1. HInO2 (space group Pmn2_1), (100)-oriented surface, 6.6 Å film: AM05 CBM depth below vacuum 4.88 eV
2. Nb3C2 (space group P4/mbm): PET-OMAD-S (machine-learned potential) cell volume per atom 11.8 Å3/atom
3. hafnium orthosilicate (space group Cmmm), (010)-oriented surface, 13.1 Å film: MACE-MPA-0 (machine-learned potential) surface energy γ 1.10 J m-2
4. Fe2SSe (space group P4mm), sheet, 2 layers: DFT-PBEsol (remark: doubtful) electron work function 4.81 eV
5. ordered HgS0.5Se0.5 (space group P3m1): SevenNet-l3i5 (machine-learned potential) lowest ω_opt(Γ) (< 0 if imaginary) 22.11 cm⁻¹
6. zinc-blende Si0.5Ge0.5, tin substituting for germanium, 1 in 16: DFT-PBEsol calculated largest spacing between adjacent energy levels near the Fermi level 0.507 eV, calculated electronic gap between occupied and empty levels 0.507 eV [experiment: Si0.5Ge0.5 (alloy, amorphous): optical gap 1.43 eV (film, hydrogenated a-Si,Ge:H, about 50 at.% Ge, magnetron sputtered, Tauc plot)]
7. ordered AlP0.75As0.25 (space group R3m), tellurium substituting for phosphorus (site 2 of 3), 1 in 12: HSEsol (remark: doubtful) calculated largest spacing between adjacent energy levels near the Fermi level 1.338 eV, total magnetization of the cell 0.000 Bohr magnetons, highest spin moment of any atom 0.000 Bohr magnetons
8. BiSbTe3 (space group C2/m), neutral vacancy on the bismuth sublattice, 30-atom cell, from the pure elements: PBE+D3(BJ) E_form 2.31 eV
9. zinc-blende InP (space group F-43m), (110) surface, 4.2 Å film: HSE06@PBE valence band maximum below the vacuum level 5.81 eV [experiment: ionisation energy 5.69 eV ((110) face, photoelectric threshold)]
10. Sc2InAlN4 (space group P2/m), neutral Sc-on-In antisite, 32-atom cell, from the pure elements: DFT (r2SCAN) E_form -4.69 eV
11. MgZn5O6 (space group Cm), Ag substituting for Zn (site 5 of 5), 1 in 15: r²SCAN+D3(BJ) (remark: doubtful: it includes the strain energy of another functional's geometry) substitution energy 4.28 eV
12. ordered BeSi0.5Ge0.5As2 (space group I-4): DFT-PBE bulk elastic modulus 73 GPa
13. Sn2GeSSe5 (space group P1), neutral Se-on-Ge antisite, 36-atom cell, from the pure elements: PBE+D3(BJ) E_form 0.82 eV
14. ZrSn3Se8 (space group P-3m1), free-standing 2D crystal, 1 layer: LAK valence band maximum below the vacuum level 6.36 eV
15. Sn2PtS3Se3 (space group Cm), sheet, 1 layer: DFT-PBE (remark: doubtful) valence band maximum below the vacuum level 5.74 eV
16. CsSrBrCl2 (space group P4mm): DFT-PBEsol (remark: doubtful) directional harmonic mean hole mass ⟨1/m_h*⟩⁻¹ 2.427 m0